Simulation summary

Within LAK, rosiaite-type O₆PbSb₂ is found to have a calculated widest gap near the Fermi level of 2.658 eV and a calculated gap between filled and empty levels of 2.658 eV. Measurements on it find a band gap of 3.54 eV (powder, UV-vis diffuse reflectance).

Within hybrid DFT (HSE06), Cu(Zn) in wurtzite SeZn (under +2% of biaxial strain in the (0001) plane, 5.56% Cu) is found to have a calculated widest gap near the Fermi level of 1.743 eV, a calculated gap between filled and empty levels of 0.370 eV, a net spin moment of the cell of 1 μB and a largest spin moment on one atom of 0.310 μB. Experimentally, undoped SeZn (wurtzite, P63mc) has a band gap of 2.8 eV (300 K, direct).